PtAgBi2(10-10) surface (No. 164), t_film = 7.7 Å; optB88-vdW; near-Fermi-level density of states (DOS, window half-width ≈ 0.2 eV): 0.471 states/eV per atom
WTiSiGe3 (No. 5); PET-MAD-S 1.6 (machine-learned potential); compression modulus: 153 GPa
Ta2AlC MAX phase (P63/mmc), Pb substituting for Al, 1 in 8; r2SCAN; cell length a: 3.094 Å; cell parameter along the c axis: 13.99 Å; ⟨d⟩ from the doped site to its 12 NNs: 3.008 Å; ΔV/V (per-atom volumes): 1.542 %
Ba3RaF8 (Pm-3m); r2SCAN; compression modulus: 60 GPa
Y4CTe2 (No. 12); r2SCAN (remark: doubtful: the average over energy may be far from the value at the Fermi level itself, and can even change the other way); near-Fermi-level density of states (DOS, window half-width ≈ 0.2 eV): 0.522 states/eV per atom
Ta5Mo4Ni (P4/mmm); HSE06 (remark: doubtful: it includes the strain energy of another functional's geometry); E_f: -0.18 eV per atom
gallium(II) sulfide (No. 166), Ca_{Ga} center, 1 in every 14 substituted; BEEF-vdW; computed widest gap in the density of states around E_F: 1.314 eV; computed energy of the lowest unoccupied state relative to the highest occupied state: 0.000 eV [measured: GaS (3-layer polytype, R-3m): band gap = 2.55 eV (film, room-temperature photoluminescence)]
ScNbGe(001) surface (No. 139), t_film = 22.2 Å; r2SCAN; mean nearest-neighbor separation: 2.788 Å; distance between the top and bottom atomic planes of the slab: 19.93 Å; shortest interatomic distance: 2.754 Å
Pb4S3Te (No. 8), Sb_{Pb} center (site 2 of 3), 12.5% Sb doping; r2SCAN+rVV10; cell length a: 8.702 Å; cell length b: 8.775 Å; cell parameter along the c axis: 7.781 Å; ⟨d⟩ from the doped site to its 6 NNs: 3.024 Å; ΔV/V (per-atom volumes): -0.201 %
NbMo (Fd-3m), (111) surface, 11.1 Å film; r2SCAN; work function Φ: 3.89 eV
Ta5Ru3(110) surface (No. 123), t_film = 11.2 Å; HSE06; work function Φ: 4.56 eV
La5CoSn (No. 123), V_{Sn}^× center, periodic cell with 28 atoms; BEEF-vdW; near-Fermi-level density of states (DOS, window half-width ≈ 0.4 eV): 1.358 states/eV per atom
Cd4HgS2Se3 (No. 8); r2SCAN; computed E_g: 0.47 eV
Pt3B (P2221), Al substituting for B, 1 in 8; HSE06 (remark: doubtful: it includes the strain energy of another functional's geometry); energy of substitution: -0.02 eV
YPdTl (No. 157), Sn_{Tl} center, 1 in every 9 substituted; r2SCAN; near-Fermi-level density of states (DOS, window half-width ≈ 0.4 eV): 0.553 states/eV per atom
diniobium carbide(10-10) surface (No. 164), t_film = 13.5 Å; LDA (remark: doubtful: it includes the strain energy of another functional's geometry); surface energy σ: 3.41 J/m²
CuZnAs (No. 36), Si_{As} center, 1 in every 8 substituted; LDA (remark: doubtful: it includes the strain energy of another functional's geometry); energy of substitution: 0.11 eV
MgRh2Pt (P4/mmm), Cu substituting for Rh, 1 in 16; r2SCAN; energy of substitution: 0.22 eV
VIrCuGa(110) surface (No. 216), t_film = 18.9 Å; PBEsol; near-Fermi-level density of states (DOS, window half-width ≈ 0.2 eV): 0.547 states/eV per atom
Fe5Al8 (I-43m), Pd substituting for Fe (12-fold site), 1 in 10; PBEsol; near-Fermi-level density of states (DOS, window half-width ≈ 0.4 eV): 0.523 states/eV per atom; spin polarization near E_F: -50.22 %; cell spin magnetic moment: 13.26 μB; largest atomic spin magnetic moment: 1.886 μB
Cu2SiSeTe2 (Cmc21), (100) surface, 12.2 Å film; HSE06; VBM depth below vacuum: 5.15 eV
HfTaS2Se2 (No. 8), atomically thin sheet, 2-layer; HISS (remark: doubtful); work function Φ: 5.47 eV
SrAlGaS4 (No. 23); MS1; cell volume per atom: 24.3 Å³/atom
KTcO3(001) surface (No. 11), t_film = 13.0 Å; r2SCAN; computed E_g (direct): 1.251 eV